CaF2 (space group Fm-3m) by rMGGAC -> calculated band gap 8.79 eV; vs expt.: band gap 12.0 eV (fluorite)
intermetallic Fe3Co (space group Pmmn) by PET-OMat-S (machine-learned potential) -> volume 10.6 Å³/atom
V2Fe (space group I4/mmm) by r²SCAN (remark: doubtful) -> density of states within about 0.4 eV of the Fermi level 0.684 states/eV per atom, spin polarisation near the Fermi level 20.69 %, largest spin moment on one atom 2.045 μB, orbital moment of the most magnetic element 0.031 μB
intermetallic Ag2Au (space group P-3m1) by HSEsol -> calculated band gap 0.00 eV
Zr2Ta2FeCo (space group P4212), 1 + 1 superlattice by LDA -> density of states within about 0.4 eV of the Fermi level 1.178 states/eV per atom
intermetallic HfZr3Ti3In (space group P3m1), 2/2 superlattice by HSE06 (remark: doubtful: it includes the strain energy of another functional's geometry) -> energy of formation -0.01 eV/atom
intermetallic MoAl5 (space group P6322) by PET-OMat-S (machine-learned potential) -> volume 15.4 Å³/atom; vs expt.: volume 15.43 Å³/atom (diffraction)
Te2Se, sheet, two layers, parallel, Te over Se by LDA (remark: doubtful) -> ionization energy 5.68 eV
Al2SbAs (space group P-421m), 2/2 superlattice by GGA-PBEsol -> hole mass (harmonic mean over directions) 0.390 m_e, shear modulus (Hill average) 20.69 GPa, Young's modulus (Hill average) 55.33 GPa, median energy of the optical transitions 3.792 eV, Poisson's ratio (Hill average) 0.337, Vickers hardness (empirical estimate) 3.124 GPa
zincblende InN by B1WC -> calculated band gap 0.56 eV; vs expt.: band gap 0.61 eV (zincblende, direct)
intermetallic WPt4 (space group I4/m) by rSCAN -> density of states within about 0.4 eV of the Fermi level 0.781 states/eV per atom
intermetallic BaPt2Cu2Au (space group Cccm) by r²SCAN+rVV10 -> density of states within about 0.4 eV of the Fermi level 0.380 states/eV per atom
RuSi2 (ruthenium silicide) (space group P4/mmm) by rMS-RPBEl -> density of states within about 0.4 eV of the Fermi level 0.280 states/eV per atom
MnSeTe, free-standing 2D crystal by HSE06 -> net moment 1.05 μB/atom
intermetallic Ti3Pt (space group Pm-3m) by GGA-PBEsol -> density of states within about 0.4 eV of the Fermi level 1.504 states/eV per atom
KRbCu2C4 (potassium rubidium copper carbide) (space group P4/mmm), 2/2 superlattice by HSE06 -> volume 24.5 Å³/atom
RbGaAsH (space group P63mc) by PBE0 -> calculated band gap 2.42 eV
Co2HfSi2 (cobalt hafnium silicide) (space group I4/mmm) by BEEF-vdW -> energy of formation -0.72 eV/atom
NiPtGe4 (nickel platinum germanide) (space group P21212), 2/2 superlattice by GGA-PBEsol -> energy of formation -0.29 eV/atom
BaSrAu2Si2 (barium strontium gold silicide) (space group P-6m2), 1/1 superlattice by SevenNet-l3i5 (machine-learned potential) -> elastic constant C44 21.25 GPa, Poisson's ratio (Hill average) 0.347, longitudinal speed of sound in a polycrystal 3.469 km/s, transverse speed of sound in a polycrystal 1.680 km/s, elastic Debye temperature 188.6 K
intermetallic TaMnNi2 (space group I4/mmm) by GGA-PBEsol -> density of states within about 0.4 eV of the Fermi level 0.790 states/eV per atom, spin polarisation near the Fermi level -16.97 %, largest spin moment on one atom 2.033 μB
Ti10VCr (space group P-62m), 1 + 1 superlattice by r²SCAN -> density of states within about 0.4 eV of the Fermi level 1.225 states/eV per atom, spin polarisation near the Fermi level 15.38 %, largest spin moment on one atom 3.325 μB
intermetallic Cr2FeAl (space group Immm) by SevenNet-0 (machine-learned potential) -> shear modulus (Hill average) 73.89 GPa, Young's modulus (Hill average) 196.5 GPa, Poisson's ratio (Hill average) 0.330, longitudinal speed of sound in a polycrystal 6.624 km/s, transverse speed of sound in a polycrystal 3.337 km/s, elastic Debye temperature 490.9 K
FeNiCo6Al4 (space group Pmmm), 1 + 1 superlattice by GGA-PBEsol -> calculated band gap 0.00 eV
MnCoPtAl (space group F-43m) by PET-OMat-S (machine-learned potential) -> volume 13.3 Å³/atom
CdSiP2 chalcopyrite by vdW-DF-C09 (remark: doubtful: it includes the strain energy of another functional's geometry) -> energy of formation -0.18 eV/atom; vs expt.: formation enthalpy -108.8 kJ/mol
intermetallic LaScPd2In2 (space group P-3m1) by PET-OMAD-S (machine-learned potential) -> energy of formation -0.72 eV/atom
galena (PbS) (space group Fm-3m) by GGA-PBEsol -> volume 25.7 Å³/atom; vs expt.: volume 25.91 Å³/atom (150 K, diffraction)
YLuH2ClI3 (space group P3m1), 1/1 superlattice by rVV10 -> volume 24.5 Å³/atom
CuAgIn2Te4 (copper silver indium telluride) (space group Pm), 2/2 superlattice by HSE06 -> energy of formation -0.36 eV/atom
Y3ZnN (space group P4/mmm) by GGA-PBEsol -> volume 20.2 Å³/atom
hcp Y (space group P63/mmc) by GGA-PBEsol -> calculated band gap 0.00 eV; vs expt.: band gap 0 eV (α, a metal, no gap)